Simulation summary

According to vdW-DF3-opt1, LaRu2Ga2B (P4/mmm) has a cell volume per atom of 16.3 Å³/atom.
According to PET-MAD-S 1.6 (machine-learned potential), YSeO₃F (P2₁/m) ([100] axis strained uniaxially by +1.5%) has a cell volume per atom of 16.9 Å³/atom.
According to PET-MAD-S 1.6 (machine-learned potential), RbNaS (P4/nmm) ([001] axis strained uniaxially by -1%) has a cell volume per atom of 27.5 Å³/atom. Experimentally, unstrained RbNaS (P4/nmm) has a volume of 27.78 Å³/atom (diffraction).
At the BEEF-vdW level, BaSnZnSb₂ (Cmc2₁) (at a pressure of 1 GPa) shows a cell volume per atom of 31.8 Å³/atom.
According to r²SCAN+SOC, palmierite-type Ba₃V₂O₈ (at a pressure of 12 GPa) has a cell volume per atom of 14.1 Å³/atom. In the lab, Ba3V2O8 (R-3m) at ambient pressure shows a volume of 15.79 Å³/atom (diffraction).
At the r²SCAN level, CdHg₂Zn₂Se₅ (I4̄m2) shows a cell volume per atom of 26.5 Å³/atom.
According to LDA, KSbO2 (C2/c) has a cell volume per atom of 17.1 Å³/atom.
At the MACE-MPA-0 (machine-learned potential) level, B₃AlP₂Sb₂ (P3m1) (remark: doubtful: it relaxed to a cell whose proportions differ from the given one's by over 8%) shows a cell volume per atom of 16.5 Å³/atom.
At the r²SCAN level, MgCd₃As₈ (C222) shows a cell volume per atom of 25.1 Å³/atom.
At the MACE-MPA-0 (machine-learned potential) level, Mg5Gd (P2/m) shows a cell volume per atom of 24.9 Å³/atom.
According to PET-MAD-S 1.6 (machine-learned potential), WPt2Cu (Pmmm) has a cell volume per atom of 14.5 Å³/atom.
At the optB88-vdW level, Fe2NiPb (F-43m) shows a cell volume per atom of 14.4 Å³/atom.
According to optB88-vdW, Ga₄GeAs₂Se (I4̄2m) has a cell volume per atom of 24.7 Å³/atom.
According to HSE06, KRb₃Sr₄Bi₄ (I4mm) (+3.6% (001) biaxial strain) has a cell volume per atom of 49.5 Å³/atom.
At the PET-MAD-S 1.6 (machine-learned potential) level, Pt2Ge2TeS (P21) shows a cell volume per atom of 19.1 Å³/atom.
According to r²SCAN, SrPtGe₃ (I4mm) ([001] axis strained uniaxially by +1.2%) has a cell volume per atom of 20.7 Å³/atom.
According to r²SCAN, BaCaSb (P4/nmm) has a cell volume per atom of 37.3 Å³/atom.
According to r²SCAN, RbKCd₂Cl₄Br₂ (I4/mmm) has a cell volume per atom of 29.8 Å³/atom.
At the PET-OMat-S (machine-learned potential) level, Pb3Ge5 (Amm2) (+1.5% biaxial strain in the (010) plane) (remark: doubtful: it relaxed to a cell whose proportions differ from the given one's by over 8%) shows a cell volume per atom of 31.1 Å³/atom.
At the HISS level, Hg₃SSe₂ (P3m1) (at a pressure of 4 GPa) shows a cell volume per atom of 26.1 Å³/atom.
According to HSE12s+SOC, Sr₂Ni₂Ru₂Si₃Ge (C2) (-0.75% (001) biaxial strain) has a cell volume per atom of 17.3 Å³/atom.
According to rVV10, MgHf₄InN₂ (P6̄m2) has a cell volume per atom of 17.4 Å³/atom.
According to r²SCAN, IrSiGe (Pmn2₁) has a cell volume per atom of 16.4 Å³/atom.
According to PET-OMat-S (machine-learned potential), Nb4Ta3TiSi4 (C2/m) has a cell volume per atom of 16.6 Å³/atom.